Simulation summary

GW (G0W0 from PBE) predicts that trigonal Al1 N2 Sc1 (P3m1) (pressure: 5 GPa) has a calculated smallest direct gap of 4.585 eV. GGA-PBE gives Li2H2OS (Pm) an energy of formation of -1.07 eV/atom. PET-OMAD-S (machine-learned potential) predicts that HfNb3Si4 (Pmmm) has a shear modulus (Hill average) of 55.18 GPa and a Young's modulus (Hill average) of 148.0 GPa. DFT-LDA predicts that a 2D slab of Hf1 S1 Se1 (-1.6% uniaxial strain along the shortest lattice vector) has a lattice constant a of 3.561 Å, a lattice constant b of 6.273 Å, a mean distance to the nearest neighbour of 2.538 Å, a height between the outermost atoms of 3.206 Å, a shortest distance from Se to its first shell of neighbours of 2.634 Å and a longest distance from Se to its first shell of neighbours of 2.638 Å. PET-OMat-S (machine-learned potential) gives monoclinic C3 Ge1 Si3 Sn1 (Pm) (uniaxial [001] strain of -0.75%) an energy relative to the unstrained cell of 0.674 meV/atom and a uniaxial stress, positive in tension of -2.059 GPa. GGA-PBEsol predicts that tetragonal Al2 P1 Sb1 (P-4m2) has a volume of 24.4 Å³/atom. GGA-PBEsol gives MoMn5Ir2 (Amm2) (+1.6% biaxial strain in the (010) plane) a density of states within about 0.2 eV of the Fermi level of 1.141 states/eV per atom, an energy relative to the unstrained cell of 11.15 meV/atom and a mean in-plane stress, positive in tension of 9.285 GPa. GGA-PBEsol predicts that rhombohedral Pb3 Sn1 (R3m) has a density of states within about 0.2 eV of the Fermi level of 0.257 states/eV per atom and a mean Fermi velocity of 7.278 10⁵ m/s. GGA-PBE gives orthorhombic Fe6 Ga6 Nd1 (Immm) (remark: 4f levels left out) a calculated gap between filled and empty bands at the mesh's k-points, which can be wider than the band gap (0 if under 0.1 eV) of 0.00 eV. MACE-MPA-0 (machine-learned potential) gives BaTiS3 (Amm2) a volume of 22.9 Å³/atom. Experiment gives BaTiS3 (P63/mmc) a volume of 22.92 Å³/atom (diffraction). HSEsol predicts that hexagonal Mo1 Se4 W1 (P-6m2) has a calculated band gap of 1.39 eV. In the lab, Mo0.5W0.5Se2 (monolayer, P63/mmc) shows an optical gap of 1.65 eV (monolayer, 12 K, photoluminescence). GGA-PBE gives cubic C1 Mg1 Ni3 (Pm-3m) (uniaxial [001] strain of +1.6%) a volume of 11.2 Å³/atom. GGA-PBEsol gives a 2D slab of Ga1 In1 Te2 a lowest optical phonon at the zone centre (negative if imaginary) of 35.94 cm⁻¹. r²SCAN+rVV10 gives hexagonal tungsten disilicide (+2% biaxial strain parallel to (11-20)) an energy relative to the unstrained cell of 17.61 meV/atom and a mean in-plane stress, positive in tension of 10.23 GPa. r²SCAN+rVV10 predicts that rhombohedral Na2 Nb1 O6 Sb1 (R-3) has a hole mass (harmonic mean over directions) of 3.104 m_e. GGA-PBEsol gives tetragonal Ba1 Hf2 O6 Pb1 (P4/mmm) (+4.5% shear deformation between [110] and [001]) an energy relative to the unstrained cell of 7.127 meV/atom and a shear stress of 3.608 GPa.